Calculated properties

compound, space group, system, method, remark, result, observed
BaCaP, Pnma, -, r2SCAN, -, density 3.87 g/cm³; cohesive energy 3.49 eV/atom, -
BaAuSi, P-6m2, -, r2SCAN, -, energy of formation -0.66 eV per atom, -
NaSbTe2, R-3m, "temperature: 300, carriers: holes, doping: 19", phonons at Γ and the response to a field (r²SCAN+rVV10), -, "static permittivity, as AMSET was given it 66.3; polar phonon's effective energy 20 meV", -
Sr2SnTe3, Imm2, -, r2SCAN, -, calculated band gap 1.09 eV, -
cesium lithium molybdate (CsLiMoO4), I-4, -, DD-r²SCANH with spin-orbit coupling, -, calculated band gap 8.29 eV, "CsLiMoO4 (F-43m): optical gap = 4.2 eV (single crystal, optical absorption edge)"
Pb2(CO3)Cl2, P4/mbm, -, r²SCAN+rVV10, -, change of the mean refractive index with pressure 13.63 10⁻³ per GPa; largest stress-optic coefficient 13.6 per TPa; largest acousto-optic figure of merit for longitudinal sound 13.3 10⁻¹⁵ s³/kg; largest Brillouin figure n⁷p²/ρv 230.9 10⁻⁹ m² s/kg, -
RbIrO3, Cmcm, "wavelength: 633, thickness: 10", r2SCAN, -, share of sunlight that a flat surface absorbs 69 %; transmittance of daylight through a film 10 nm thick 68 %; contrast of the reflectance between polarisations at 633 nm 9 points, -
ScMgSi, P-62m, -, r2SCAN, -, energy of formation -0.48 eV per atom, -
gamma-GaSe, R3m, -, r²SCAN+rVV10, -, exfoliation energy 15.0 meV/Å², -
verneite (Na2Ca3Al2F14), -, -, r²SCAN+rVV10, without LO-TO splitting, top optical phonon 644 cm⁻¹, -
CsHfIO6, P4122, -, derived from perturbation theory for the dielectric response (r²SCAN), -, largest principal refractive index 1.94; largest principal Born charge of Hf 7.09 e, -
Cs2Ag2Cl, I4/mmm, ISPIN = 1, vdW-DF3-opt2, -, volume 32.2 Å³ per atom, -